Simulation summary

CuInF$_{4}$ in #12 by PBE+D3(BJ) (remark: doubtful) => softest optical mode frequency at q = 0 (negative if unstable) -71.83 1/cm
Ga$_{8}$Te$_{3}$Se$_{3}$S$_{2}$ in #8 by PBE+D3(BJ) => average electron effective mass 0.14 m_e
AlBNP in #187 by PET-OMat-S+D3(BJ) (machine-learned potential) => mean atomic volume 14.3 Å³/atom
CoAg$_{2}$Al$_{5}$ in #164, under uniaxial strain of +1.6% in the [0001] direction, other dimensions fixed by DFT (PBE) => ⟨d$_{NN}$⟩ 2.710 Å, shortest Al nearest-neighbour distance 2.453 Å, longest Al bond length in the first coordination shell 2.928 Å
SiCu$_{3}$ in #221 by MACE-MPA-0 (machine-learned potential) => softest optical mode frequency at q = 0 (negative if unstable) 131.1 1/cm
MnFeP$_{2}$Se$_{6}$, atomically thin sheet, using the MnFeP$_{2}$S$_{6}$ cell parameters by DFT (r2SCAN) => ionization energy 4.89 eV
cubic perovskite PbHfO$_{3}$, starting symmetry: Pmmm by DFT (LDA) => formation enthalpy -2.79 eV per atom
HfTi$_{7}$Si$_{7}$Ge in #6, biaxial ε$_{∥}$ = +4.5%, (001) plane by TPSS => theoretical band gap E$_{g}$ 0.00 eV
NaSi in #15 by DFT (PBEsol) => shortest Si nearest-neighbour distance 2.387 Å, longest Si bond length in the first coordination shell 2.488 Å
Sr2In2AlPb in P3m1 by PW91 => theoretical band gap E$_{g}$ 0.00 eV
GeSi2 in I-4m2, -0.5% biaxial strain in the (001) plane by MACE-MPA-0 (machine-learned potential) => strain energy 0.403 meV/atom, mean in-plane stress (negative in compression) -0.603 GPa
B2 NiMn in #221 by DFT (r2SCAN) => mean atomic volume 12.4 Å³/atom; vs experiment: volume = 13.23 Å³/atom (diffraction)
YAl$_{3}$Ga$_{2}$N$_{6}$ in #156, biaxial ε$_{∥}$ = -3.6%, (0001) plane by hybrid DFT (HSE06) (remark: doubtful: the step to a band edge, which was taken from another method's bands, may not hold here) => theoretical E$_{g}$^dir 1.453 eV
MgFeO$_{2}$ in #166, (0001) plane strained biaxially by +1.6%, remaining dimensions unchanged by DFT (PBEsol) => mean density of states in a window of roughly ±0.2 eV centred on E$_{F}$ 0.443 states/eV per atom, avg. Fermi velocity v$_{F}$ 2.051 10⁵ m/s, spin polarisation near the Fermi level -100 %, maximum local spin moment 3.488 μ_B, strain energy 5.257 meV/atom, mean in-plane stress (negative in compression) 6.059 GPa
In$_{3}$PAs$_{2}$ in #25, biaxial ε$_{∥}$ = +2%, (001) plane by MACE-MPA-0 (machine-learned potential) => softest optical mode frequency at q = 0 (negative if unstable) 40.79 1/cm
GeSi$_{5}$ in #51, external pressure of 4.5 GPa by DFT (r2SCAN) (remark: without LO-TO splitting) => highest optical phonon frequency at Γ 532 1/cm
Ta₂NbMoP₄ in #156, +1.5% biaxial strain parallel to (0001) by DFT (r2SCAN) => lattice parameter a 3.353 Å, cell length c 12.98 Å, density 8.868 g/cm3, ⟨d$_{NN}$⟩ 2.518 Å, shortest Mo nearest-neighbour distance 2.482 Å, longest Mo bond length in the first coordination shell 2.483 Å
Cd$_{2}$SSe in #156, (0001) plane strained biaxially by +1%, remaining dimensions unchanged by DFT (PBEsol) => average electron effective mass 0.07 m_e
Ge2Sc2Te5 in Cm by DFT (PBE) (remark: doubtful) => average electron effective mass 0.81 m_e
ZrSe2, sheet, on the lattice of SnSe2 by DFT (PBEsol) => electron affinity χ 5.14 eV
LaSc$_{2}$In$_{2}$N$_{5}$ in #160 by optB88-vdW => theoretical band gap E$_{g}$ 0.96 eV
RbTlF4 in P4/mbm by DFT (PBE) => mean atomic volume 20.4 Å³/atom
TiPt$_{2}$Pd in #99, using the TiCo$_{2}$Pd cell parameters by DFT (PBE) => softest optical mode frequency at q = 0 (negative if unstable) 107.1 1/cm
RbCrTe$_{2}$O$_{8}$ in #150 by PBE+U => net spin moment 0.00 μB/atom
MgZnO$_{2}$ in #166 by DFT (PBEsol) (remark: without LO-TO splitting) => highest optical phonon frequency at Γ 614 1/cm
Hf$_{2}$GeTiO$_{8}$ in #111 by DFT (PBE) => density 7.975 g/cm3, ⟨d$_{NN}$⟩ 1.898 Å, lattice parameter a 5.102 Å, cell length c 4.843 Å, Ge-site bond length averaged over the 8 nearest neighbours 2.206 Å
AgLiTa$_{2}$O$_{6}$ in #65 by DFT (PBE) => direction-averaged hole mass m$_{h}$ (harmonic mean) 0.905 m_e
bcc Au by DFT (r2SCAN) => mean atomic volume 17.6 Å³/atom; vs experiment: Au (Fm-3m): volume = 16.88 Å³/atom (293 K, diffraction)
VRuSi in #216 by DFT (PBEsol) => formation enthalpy -0.24 eV per atom
TiSi$_{2}$O$_{6}$ in #21, (100) plane strained biaxially by +2.4%, remaining dimensions unchanged by DFT (PBE) => direction-averaged hole mass m$_{h}$ (harmonic mean) 2.197 m_e
PbBe$_{3}$O$_{4}$ in #190 by DFT (PBE) (remark: doubtful) => direction-averaged hole mass m$_{h}$ (harmonic mean) 2.187 m_e
TaNbP$_{2}$ in #123 by PET-OMAD-S (machine-learned potential) => softest optical mode frequency at q = 0 (negative if unstable) -189.4 1/cm